HfTaMoSi6 (P2, #3), biaxially strained by +1.2% in the (100) plane by PBEsol => electronic density of states near the Fermi level (within about 0.2 eV) 0.298 states/eV per atom, strain energy E_s 5.778 meV atom⁻¹, mean in-plane stress σ_∥ (positive = tensile) 5.239 GPa
BaPbZr2O6 (P4/mmm), -4.5% uniaxial strain along [110], other dimensions held by revPBE => average electron effective mass 0.49 m_0
beta-quartz SiO2, +2.4% uniaxial strain parallel to [1-100] by PBE => a-axis lattice constant 5.196 Å, unit-cell parameter c 5.517 Å, density 2.352 g cm⁻³, mean nearest-neighbour (NN) spacing 1.625 Å, d_min(O–first shell) 1.622 Å, maximum distance from O to its first-shell neighbors 1.628 Å; vs measured: unstrained SiO2 (high-quartz, P6222): a = 5.038, c = 5.46 Å; unstrained SiO2 (β-quartz, P6222): density = 2.53 g/cm³
TiZrO4 (R-3m, #166) by PBEsol => mean atomic volume 10.0 Å³ per atom
In3AlGa2N6 (P31m, #157) by PET-OMAD-S (machine-learned potential) => min. optical phonon freq. at Γ (imag. as negative) 107.2 cm⁻¹
Cd2Sn6SSe5Te2 (Pm, #6), same cell size and shape as Sn6Ge2SSe5Te2 by PW91 => average electron effective mass 0.33 m_0
B4N3P (P-6m2, #187) by GFN1-xTB (tight binding) (remark: doubtful: it relaxed to a cell whose proportions differ from the given one's by over 8%; without LO-TO splitting) => maximum zone-center phonon frequency (no LO-TO splitting) 1801 cm⁻¹
WSe2, atomically thin sheet, under an in-plane biaxial strain of +3% by PBE => mean nearest-neighbour (NN) spacing 2.571 Å, distance between the outermost atomic planes 3.290 Å, d_min(Se–first shell) 2.571 Å, maximum distance from Se to its first-shell neighbors 2.571 Å
YLuTa2O8 (P2, #3), biaxially strained by -2.4% in the (010) plane by r²SCAN => a-axis lattice constant 4.972 Å, b lattice parameter 5.582 Å, unit-cell parameter c 5.154 Å, density 8.802 g cm⁻³, mean nearest-neighbour (NN) spacing 1.958 Å, d_min(Ta–first shell) 1.865 Å
Mg2ZnO3 (P-3m1), -3.6% uniaxial strain along [0001] by PBE => min. optical phonon freq. at Γ (imag. as negative) 143.8 cm⁻¹, mean clamped-ion dielectric constant 3.713, long-wavelength refractive index n_∞ averaged over polarisation directions 1.927, refractive index difference n_e − n_o -0.039
InAlPSb (R3m, #160) by PET-OMat-S (machine-learned potential) => mean atomic volume 28.0 Å³ per atom
ReSSe, atomically thin sheet by revPBE (remark: doubtful) => vacuum work function 4.05 eV
CaMg2N2 (P-3m1, #164) by r²SCAN+D4 => bulk modulus 112 GPa
L12 Fe3Pt (Pm-3m, #221), (001) in-plane biaxial strain of +2%, no out-of-plane cell relaxation by r²SCAN (remark: without LO-TO splitting) => maximum zone-center phonon frequency (no LO-TO splitting) 252 cm⁻¹
Zn5Se2Te3 (Cm) by r²SCAN0 => calculated E_g^dir 2.807 eV
BaFCl (F-43m, #216) by LDA (remark: doubtful) => static relative permittivity 13.0
NbTiCSi (P4/mmm, #123), under 3 GPa pressure by PBEsol => electronic density of states near the Fermi level (within about 0.2 eV) 0.441 states/eV per atom, mean magnitude of the group velocity on the Fermi surface 4.867 10⁵ m/s
TiVSi2 (Pmm2, #25), biaxially strained by +2.4% in the (010) plane by PBE => electronic density of states near the Fermi level (within about 0.4 eV) 0.718 states/eV per atom, mean in-plane stress σ_∥ (positive = tensile) 3.793 GPa
SrZrZn6Ge3 (P-6, #174) by PET-MAD-S 1.6 (machine-learned potential) => mean atomic volume 17.9 Å³ per atom
Bi4PO4I (C2/m, #12) by SevenNet-l3i5 (machine-learned potential) (remark: without LO-TO splitting) => maximum zone-center phonon frequency (no LO-TO splitting) 446 cm⁻¹
Cs2GeI6 (Fm-3m, #225) by SevenNet-0 (machine-learned potential) (remark: without LO-TO splitting) => maximum zone-center phonon frequency (no LO-TO splitting) 129 cm⁻¹
Ta2VNbO10 (Amm2, #38), under 5 GPa pressure by MS2 (remark: doubtful) => hole eff. mass (directional harmonic avg.) 1.873 m_0
WSeTe (P-6m2, #187) by r²SCAN (remark: doubtful: it includes the strain energy of another functional's geometry) => formation energy from the elements -0.28 eV/atom
WRe3O12 (Pmm2) by LDA (remark: doubtful) => electronic density of states near the Fermi level (within about 0.4 eV) 0.312 states/eV per atom
Mn2Sb2Te5 (P-3m1, #164), [1-100], [0001] shear strain component = +4.5% by rev-vdW-DF2 => calculated band gap 0.00 eV
α-Si3N4, -1.5% uniaxial strain parallel to [11-20] by PBEsol => average electron effective mass 0.69 m_0; vs measured: Si3N4 (amorphous): electron mass = 0.5 m_e (film, approximate value)
RuGe2 (Cmce, #64), biaxially strained by +2% in the (001) plane by BLYP => mean atomic volume 18.0 Å³ per atom
2H-SiGe, uniaxial ε_[11-20] = +2.4%, ε_⊥ = 0 by LDA (remark: without LO-TO splitting) => maximum zone-center phonon frequency (no LO-TO splitting) 407 cm⁻¹; vs measured: Si0.5Ge0.5 (diamond-type random alloy, Fd-3m): highest zone-centre phonon = 490 cm⁻¹ (film, 300 K, Raman scattering)
calcite-type VBO3 (R-3c, #167), (0001) in-plane biaxial strain of +1%, no out-of-plane cell relaxation by revPBE => electronic density of states near the Fermi level (within about 0.2 eV) 0.430 states/eV per atom, spin polarization P close to the Fermi level 100 %, largest atomic spin magnetic moment 1.879 μB
TaWRu2 (Pmmm), at 15 GPa by PBEsol => maximum distance from Ta to its first-shell neighbors 2.835 Å, relative change in volume ΔV/V_0 -4.493 %
PbF2 (Fm-3m, #225) by r²SCAN => min. optical phonon freq. at Γ (imag. as negative) 104.7 cm⁻¹, mean clamped-ion dielectric constant 3.176, long-wavelength refractive index n_∞ averaged over polarisation directions 1.782, refractive index difference n_e − n_o 0.000; vs measured: electronic permittivity = 2.9 (fluorite, approximate value), refractive index = 1.818 (cubic, single crystal, at 400 nm)
Zr2Ni (I4/mcm, #140) by EAM (force field) => min. optical phonon freq. at Γ (imag. as negative) 93.86 cm⁻¹